Calculations on the (112) surface of LaRu2Si2N (I4/mmm) with r2SCAN yield a surface formation energy of 1.9 J/m^2.

With r2SCAN, we obtain for the (101) surface of Tm13In2 (P-1) an electron work function of 3.2 eV.

Calculations on HfS2 (#164) with r2SCAN yield a crystallographic density D_x of 5.70 g/cc, an E_compound − E_competing phases of -96 meV/atom and a cohesive energy E_c of 5.89 eV per atom. Experiment gives it a density of 6.03 g/cm³.

Calculations on Cs3Hg2MnCl9 (R-3m) with HSE06+D3 yield a computed energy gap of 2.2 eV.

With r2SCAN, we obtain for the (010) surface of TiMnSi2 (#55) an electron work function of 3.8 eV.

Calculations on NiRu3P2 (#26) with r2SCAN yield a total magnetic moment per atom of 0.0 Bohr magnetons per atom.

With r2SCAN+rVV10, we obtain for Lu3SeS2 (#164) a volume per atom of 20 A^3/atom.

With r2SCAN, we obtain for Sr4IrO6 (#167) a crystallographic density D_x of 6.51 g/cc, an E_compound − E_competing phases of -22 meV/atom and a cohesive energy E_c of 5.35 eV per atom.

Calculations on NdPdAs (#194) with r2SCAN yield a heat of formation of -1.3 eV per atom.

With r2SCAN+rVV10, we obtain for the (061) surface of Ca3Au2Bi2 (#65) a surface formation energy of 0.8 J/m^2.

With r2SCAN, we obtain for the (100) surface of YAP (YAlO3) a r2SCAN-calculated energy of nondissociative adsorption of H2O of -1.12 eV.

With r2SCAN, we obtain for the (001) surface of MoBe4 (I4/mmm) a surface formation energy of 2.3 J/m^2.

With r2SCAN+rVV10, we obtain for the (123) surface of Cu2BeSnTe4 (#82) (remark: may be polar) a surface formation energy of 0.6 J/m^2.

Calculations on Ag3Hf2F14 (P-1) with r2SCAN yield a crystallographic density D_x of 5.60 g/cc, an E_compound − E_competing phases of 25 meV/atom and a cohesive energy E_c of 4.52 eV per atom.

Calculations on ZrRhSb (#216) with r2SCAN, harmonic yield a frequency of the lowest-lying optic mode at the Brillouin-zone centre (r²SCAN, imaginary taken as negative) of 184 1/cm, a r2SCAN wavenumber of the highest optical mode at Γ excluding the non-analytical term of 207 1/cm, a lowest r2SCAN phonon frequency at zone-boundary points q = G/2 (negative if imaginary) of 104 1/cm, a r2SCAN most negative phonon frequency (0 if no imaginary modes) of 0 1/cm, a max. phonon freq. (r2SCAN) of 246 1/cm and a phonon DOS centroid (r2SCAN) of 165 1/cm.

With r2SCAN, we obtain for Ca2BN (#12) a heat of formation of -0.8 eV per atom.

With r2SCAN0, we obtain for Y11RuF36 (#1) (remark: the magnetic order is undecided) a total magnetic moment per atom of 0.1 Bohr magnetons per atom.

Calculations on Zr4O (R-3) with r2SCAN+rVV10 yield an incompressibility of 130 GPa.

With r2SCANh, we obtain for Ca7MgNb16O32 (#8) a heat of formation of -2.9 eV per atom.

With QSGW with the vertex, we obtain for 6H-SiC (#186) a fundamental gap from vertex-corrected quasiparticle self-consistent GW of 3.47 eV and a minimum direct band gap from QSGW with vertex corrections of 4.66 eV. In the lab, SiC (P63mc) shows a band gap of 3.02 eV (6-layer polytype, an indirect gap, less the exciton's binding energy, at 4.2 K, by photoluminescence). In the lab, SiC (cubic, F-43m) shows a smallest direct gap of 6.0 eV (300 K).

With the study of a defect (r2SCAN, against HSE06's band edges), we obtain for interstitial Fe in K2NiF4-type Ca2SiO4 (I4/mmm) a ΔE_f of the defect at midgap under optimal growth conditions for its formation of 6.16 eV and a formation energy of the interstitial with the Fermi level at midgap, referenced to the pure element of 6.16 eV.

With r2SCAN, we obtain for the (132) surface of BaLaCuS3 (Cmcm) a surface formation energy of 0.6 J/m^2.

Calculations on the (10-10) surface of Pt2Sn3 (#194) with r2SCAN+rVV10 yield an electron work function of 4.6 eV.

With r2SCAN, we obtain for Al2IrO6 (#136) a heat of formation of -2.1 eV per atom.

With r2SCAN, we obtain for La2HfO5 (#62) a volume per atom of 16 A^3/atom.

With r2SCAN+rVV10, we obtain for a F_{i} center in Hg3ZnSe4 (#121) a binding energy for single-F insertion of 1.66 eV, an effective volume of one added fluorine atom of 1.0 Å3 and a change in total magnetic moment of the cell on adding one F atom of 0.00 Bohr magnetons.

With PBEsol+U+V (U and V by linear response), we obtain for LuCuO3 (#62) (element: Cu) a DFT+U+V bandgap E_g (PBEsol functional) of 0.55 eV.

With HSE06 (on a learned potential's structures, which DFT didn't relax again where its forces were small, with any size correction from that potential's own relaxations, and in HSE06's lattice), we obtain for K2Ge2O5 (#15) (ion: H, by: interstitial, directions: 3) (remark: here with no correction for the supercell's size) a HSE06 3D percolation barrier for interstitial H migration of 0.53 eV.

With r2SCAN, we obtain for Sc2CoSn6 (#65) a total magnetic moment per atom of 0.0 Bohr magnetons per atom.

Calculations on CsGdZnTe3 (Cmcm) with r2SCAN yield a shear modulus of elasticity of 12 GPa and a Young's modulus of elasticity of 29 GPa.

With r2SCAN, we obtain for SmPd3S4 (#223) (remark: 4f moments left out) a total magnetic moment per atom of 0.0 Bohr magnetons per atom.

Calculations on Mg3CdS4 (Cmmm) with r2SCAN+rVV10 (remark: no self-trapped carrier was found) yield a self-trapping energy E_ST of a hole of 0.00 eV.